Crystal	Space group	System	Functional	Remark	Result	experimental value
lutetium indium gallium oxide LuInGa₂O₆	P-3m1	-	PBE	-	theoretical Eg (direct) 1.880 eV	-
Al₂AsGaSb₂	P3m1	-	PBEsol	without LO-TO splitting	highest Γ-point phonon frequency 354 cm⁻¹	-
barium titanium tin oxide Ba₂TiSnO₆	Amm2	uniaxially strained by +1.6% along [100]	PBEsol	doubtful	mh* (harmonic average over directions) 1.115 m0	-
platinum antimonide PtSb₂	P-3m1	-	SevenNet-l3i5 (machine-learned potential)	-	volume 26 Å³/atom	PtSb2 (Pa-3): volume = 22.28 Å³/atom (diffraction)
sodium yttrium fluoride NaYF₄	R-3m	-	PBE	doubtful: it includes the strain energy of another functional's geometry	formation energy per atom -3.6 eV per atom	NaYF4 (alloy, P-6): formation enthalpy = -2311 kJ/mol, or -3.992 eV/atom (298 K, oxide melt solution calorimetry)
palladium platinum silicide PdPtSi₂	P2₁/m	-	LDA	-	electronic density of states near the Fermi level (within about 0.2 eV) 0.267 states/eV per atom	-
ordered W₀.₂₅Mo₀.₇₅S₁.₇₅Se₀.₂₅	P3m1	under biaxial strain of +1% in the (0001) plane	HSE06@PBE	-	theoretical Eg (direct) 1.702 eV	-
V-Co compound VCo₂	P-3m1	keeping the VCr₂ lattice	PBEsol	-	net spin moment 0.6 μ_B/atom	-
strontium hafnium tungsten sulfide SrHf₂W₂S₆	P4/mmm	-	PET-OMAD-S (machine-learned potential)	-	formation energy per atom -1.0 eV per atom	-
ordered In₀.₅Al₀.₅BP₂	Amm2	uniaxially strained by +2% along [001]	PET-MAD-S 1.6+D3(BJ) (machine-learned potential)	-	energy relative to the unstrained structure 3.880 meV per atom; uniaxial stress (+ tensile, − compressive) 3.762 GPa	-
lanthanum iron oxide LaFeO₃	P3m1	-	PBE	-	volume 14 Å³/atom	LaFeO3 (Pnma): volume = 12.10 Å³/atom (50 K, diffraction)
CoRu	R-3m	-	SCAN	not the ground state; doubtful	spin polarization around the Fermi energy -1.68 %; highest spin moment of any atom 1.849 μ_B	-